r2SCAN+rVV10 gives monoclinic Mg2WSe4 (#12) a volume per atom of 21.9 Å^3/atom.
r2SCAN+U gives paramontroseite vanadium(IV) oxide a site magnetic moment (max.) of 0.80 Bohr magnetons, a saturation magnetization of 0.36 T and a ferromagnetic stabilization energy relative to the lowest competing magnetic order of 8 meV per magnetic atom.
r2SCAN+rVV10 gives tetragonal Al2BiSb (#115) a volume per atom of 30.5 Å^3/atom.
DFT (r2SCAN) gives tetragonal TiAu2 (#139) a ρ_calc of 14.49 g/cm3, an E_hull (compound itself excluded from the hull) of 5 meV atom⁻¹, an E_coh of 4.33 eV per atom and a N(EF) of 0.41 per eV per atom.
DFT (r2SCAN) gives hexagonal Cu2WO6 (#193) (remark: the magnetic order is undecided) a site magnetic moment (max.) of 0.93 Bohr magnetons and a saturation magnetization of 0.00 T.
r2SCAN+rVV10 predicts that orthorhombic In2WO5(O2) (#33) has a ρ_calc of 7.39 g/cm3, an E_hull (compound itself excluded from the hull) of 160 meV atom⁻¹ and an E_coh of 5.11 eV per atom.
r2SCAN+rVV10 predicts that rhombohedral silver indium diselenide (AgInSe2) (#166) has a volume per atom of 22.2 Å^3/atom. Experiment gives AgInSe2 (I-42d) a volume of 27.00 Å³/atom (diffraction).
DFT (r2SCAN) gives cubic Cs2RbScF6 (#225) a compression modulus of 36 GPa.
DFT (r2SCAN) predicts that orthorhombic Co5Pd8S14 (#21) has a ρ_calc of 5.29 g/cm3, an E_coh of 4.05 eV per atom and a N(EF) of 0.275 per eV per atom.
DFT (r2SCAN) gives a wurtsalt ZnZrN2(01-12) slab (#156) a specific surface energy of 1.42 J/m^2.
HSEsol gives monoclinic Li4HgS3 (#9) a net spin moment of 0.00 Bohr magnetons per atom.
r2SCAN+U predicts that tetragonal MnTe2O5 (#133) has a ΔHf of -1.44 eV per atom.
DFT (r2SCAN) predicts that tetragonal Rb3Li(O2)4 (#139) has a ΔHf of -0.93 eV per atom.
a learned potential, on a structure that the potential relaxed and DFT didn't gives Cr2ReC (R-3m) a V_MLIP (MLIP-relaxed geometry, not DFT-relaxed) of 10.96 Å^3/atom, a MLIP formation energy (MLIP-relaxed structure, no DFT relaxation) of 0.017 eV per atom and a MLIP energy above competing phases (MLIP-relaxed structure, no DFT relaxation) of 81 meV atom⁻¹.
r2SCAN+rVV10 predicts that tetragonal lanthanum disulphide (LaS2) (#129) (nonmagnetic calculation) has a volume per atom of 22.5 Å^3/atom. In experiments on LaS2 (Pnma), the volume is 22.93 Å³/atom (diffraction).
PET-MAD, harmonic, on a structure that the potential relaxed and DFT didn't predicts that hexagonal Pt3Zn5Sn2 (#194) has a frequency of the softest zone-centre optic mode with a machine-learning interatomic potential (negative when imaginary) of 15 1/cm, a MLIP highest zone-center phonon frequency without the non-analytical correction of 216 1/cm, a lowest phonon frequency at cell-doubling wavevectors from a machine-learning potential (negative if imaginary) of 10 1/cm, an imaginary soft-mode frequency from an ML potential (most negative value, 0 if none) of 0 1/cm, a MLIP maximum phonon frequency of 230 1/cm and a first moment of the normalised phonon DOS from a machine-learned potential of 124 1/cm.
r2SCAN+U predicts that orthorhombic NaNiVF7 (#74) has a ΔHf of -2.84 eV per atom.
r2SCAN+rVV10 predicts that Co3Ga2 (I4/mmm) has a ΔHf of -0.13 eV per atom.
hybrid DFT (HSE06) predicts that CuBO3 (R-3c) has an average altermagnetic spin splitting (HSE06) of 0.050 eV.
DFT (r2SCAN) predicts that hexagonal SnGe (#186) has a ρ_calc of 5.53 g/cm3, an E_coh of 3.52 eV per atom and a N(EF) of 0.01 per eV per atom.
DFT (r2SCAN) gives triclinic BaIr5B3 (#1) a ρ_calc of 13.37 g/cm3, an E_hull (compound itself excluded from the hull) of 121 meV atom⁻¹, an E_coh of 6.54 eV per atom and a N(EF) of 0.61 per eV per atom.
DFT (r2SCAN) gives Li2Se (I41md) a volume per atom of 18.6 Å^3/atom. Experiment gives Li2Se (Fm-3m) a volume of 18.05 Å³/atom (diffraction).
r2SCAN+rVV10 predicts that the (101) surface of AsTeCl (Pnma) has an ionisation energy of 5.80 eV.
DFT (r2SCAN) gives trigonal TlBa2Hf2TaO9 (#164) a theoretical bandgap of 2.76 eV.